compound, space group, system, functional, remark, result, experimental value
In₂S₂BrI, Pmm2, -, r2SCAN+D3(BJ), -, crystallographic density Dx 4.840 g/cm3; average nearest-neighbor distance 2.669 Å; a 3.872 Å; b 5.289 Å; c-axis length 8.386 Å; mean In-site bond distance (CN = 6) 2.689 Å, -
Mo₂IrZn, P4/mmm, -, DFT-PBEsol, -, c13 213.6 GPa; c33 351.9 GPa; c44 99.20 GPa; Voigt-Reuss-Hill Poisson ratio ν_VRH 0.380, -
CsRbAu2Te2Se4, C2, -0.5% uniaxial strain along [100], DFT (r2SCAN), -, mean atomic volume 34 Å³ per atom, -
LaRhP, P63/mmc, -, SevenNet-0 (machine-learned potential), -, formation energy per atom -1.3 eV per atom, -
CuPt-ordered Ga₀.₅Al₀.₅As, R3m, -, DFT (LDA), -, calculated minimum direct band gap 0.682 eV, -
Na₃YP₂O₈, C2/m, -, DFT-PBEsol, -, static dielectric constant ε0 15, -
NiAu4Ag, P4/mmm, +3% shear strain between [100] and [001], hybrid DFT (HSE06), -, electronic density of states near the Fermi level (within about 0.2 eV) 0.314 states/eV per atom; E_strain 1.353 meV/atom; shear stress 1.202 GPa, -
ZnAl₂HfN₄, I4̄2m, -, PET-MAD-S 1.6 (machine-learned potential), without LO-TO splitting, highest-frequency Γ mode without LO–TO splitting 743 cm^-1, -
BiSbSe₃, P2/m, -, PET-MAD-S 1.6+D3(BJ) (machine-learned potential), -, GH 20.31 GPa; aggregate Young's modulus Y (VRH) 51.31 GPa; largest normal-mode wavenumber at the simulation cell's Brillouin-zone center 198.3 cm^-1; mixing energy relative to Bi₂Se₃ and Sb₂Se₃ in the R3̄m structure -1.070 meV/atom; Voigt-Reuss-Hill Poisson ratio ν_VRH 0.264, -
zinc selenide, Fm3̄m, "(001) plane strained biaxially by +3%, remaining dimensions unchanged", DFT (r2SCAN), without LO-TO splitting, highest-frequency Γ mode without LO–TO splitting 63 cm^-1, "unstrained ZnSe (zinc blende, F-43m): highest zone-centre phonon = 205 cm⁻¹ (powder, 300 K, Raman scattering)"
magnesium sulfide, P4₂/mnm, using the MgSe cell parameters, evGW0@r2SCAN, -, calculated minimum direct band gap 4.812 eV, -
Hf2PdIn, P4/mmm, -, hybrid DFT (HSE06), -, mean atomic volume 20 Å³ per atom, -